First-principles data

Compound  Space group  Case  Theory  Remark  Result  measured
Pt5Ni4Co  P4/mmm  -  EAM (force field)  -  K0 218 GPa  -
FeRh4ZnIn2  P4/mmm  -  MACE-MPA-0 (machine-learned potential)  -  minimum optical phonon frequency ω_min at the Γ point (imaginary modes negative) 83.48 cm^-1  -
TiCuSi  P63/mmc  -  DFT (r2SCAN)  -  ρ 5.697 g/cm³; mean nearest-neighbour (NN) spacing 2.453 Å; lattice constant a 4.002 Å; c lattice constant 5.861 Å; ⟨dNN⟩ (Ti site, 12-fold coordination) 2.736 Å  -
TiV2NbO8  P2/m  at 7.5 GPa  DFT (r2SCAN)  -  average DOS within approximately ±0.4 eV of the Fermi level 0.410 states/eV per atom; spin polarization near EF 94.52 %; largest single-site spin moment (m_max) 1.421 μ_B  -
Ba2CoAl  R3m  -  DFT (PBEsol)  -  minimum optical phonon frequency ω_min at the Γ point (imaginary modes negative) 39.21 cm^-1  -
FrRb2TaTe4  P-42m  P222-ordered, unlike-pair fraction 67%  hybrid DFT (HSE06)  -  ρ 4.772 g/cm³; mean nearest-neighbour (NN) spacing 3.029 Å; lattice constant a 9.206 Å; c lattice constant 8.914 Å  -
Ti  R-3m  +1.6% uniaxial strain parallel to [1-100]  GFN1-xTB (tight binding)  -  elastic strain energy 2.928 meV per atom; tension-positive uniaxial stress 2.626 GPa  -
ZrSnTeS2Se  Cm  -  r2SCAN+rVV10  -  calculated band gap 0.00 eV  -
AgCd2AlSe4  P1  P1-ordered, unlike-pair fraction 50%  DFT (r2SCAN)  -  formation energy from the elements -0.69 eV per atom  -
Ag3Pd5  C2/m  C2/m-ordered, unlike-pair fraction 54%  rev-vdW-DF2  doubtful: it includes the strain energy of another functional's geometry  ΔE relative to the Imm2 configuration -0.336 meV per atom  -
MoTe2  P-6m2  -  hybrid DFT (HSE06)  -  calculated smallest direct gap 1.455 eV  MoTe2 (P63/mmc): smallest direct gap = 1.06 eV (spectroscopic ellipsometry)
ZnHgSSe  P3m1  (10-10) in-plane biaxial strain of -1.5%  Stillinger-Weber (force field)  -  volume 23.6 Å³/atom  -
Pt3SiGe4  Pm  -  r2SCAN+rVV10  -  formation energy from the elements -0.25 eV per atom  -
LaAg5Se4  C2/m  (100) in-plane biaxial strain of -0.8%  DFT (PBEsol)  -  volume 23.1 Å³/atom  -
SnTeS4  P-1  -  r2SCAN+D3(BJ)  -  harmonic mean of the directional hole effective masses 0.998 m_0  -
Sr2Cu2Al  R-3m  +1.2% biaxial strain in the (0001) plane  r2SCAN+SOC  -  volume 30.0 Å³/atom  -
Ca2Au2AsSb  P3m1  (0001) in-plane biaxial strain of +3%  DFT (PBEsol)  -  volume 23.0 Å³/atom  -
NbPt  R-3m  -  rSCAN  doubtful  average vF 6.017 10⁵ m/s  -
BeTe  F-43m  (111) in-plane biaxial strain of +1.6%  DFT (PBEsol)  -  harmonic mean of the directional hole effective masses 0.286 m_0; elastic strain energy 4.857 meV per atom; mean biaxial stress (tension positive) 2.150 GPa  -
MnCoSn2  P6/mmm  ↑↑↓ spin order  PBEsol+SOC  doubtful  energy difference ΔE with respect to the FM-initialised solution 106.5 meV per Mn atom  -
NbV2Sn  Ama2  -  r2SCAN+D3(BJ)  -  formation energy from the elements -0.13 eV per atom  -
CaSnAs2O8  C2/m  -  SCAN  -  calculated band gap 2.93 eV  -
Sc5CoGa4  P4/mmm  -3% biaxial (001) strain at constant perpendicular cell length  MS-PBEl  -  net spin moment 0.06 μ_B/atom  -
BaYAgSe3  Cmcm  (001) in-plane biaxial strain of -1%  hybrid DFT (HSE06)  -  calculated band gap 2.11 eV  -
Ca2LaPt2PdGa3  Amm2  -  MACE-MPA-0 (machine-learned potential)  -  volume 21.0 Å³/atom  -
YGeTaO6  P312  -3% biaxial strain in the (0001) plane  DD-r2SCANH  -  calculated smallest direct gap 6.525 eV; median photon energy hν for optical transitions 12.25 eV  -
C18H10Cl2O2Se2  P-1  under an applied pressure of 2 GPa  r2SCAN+D3(BJ)  -  largest Cl–ligand distance in the first coordination shell 1.734 Å; relative volume change -9.884 %  -
Ti2MnIr2PdIn2  P-4m2  -  DFT (PBEsol)  -  formation energy from the elements -0.47 eV per atom  -
Cs2CrClBr5  I4mm  -  SOGGA  -  net spin moment 0.23 μ_B/atom  -
AgCo4NiGa2  R-3m  -  DFT (r2SCAN)  -  volume 12.2 Å³/atom  -
Pt3ZrTeSe7  P3m1  -  r2SCAN+D3(BJ)  -  formation energy from the elements -0.71 eV per atom  -
Au2InBi2  P21/m  -  TM  doubtful: it includes the strain energy of another functional's geometry  formation energy from the elements -0.01 eV per atom  -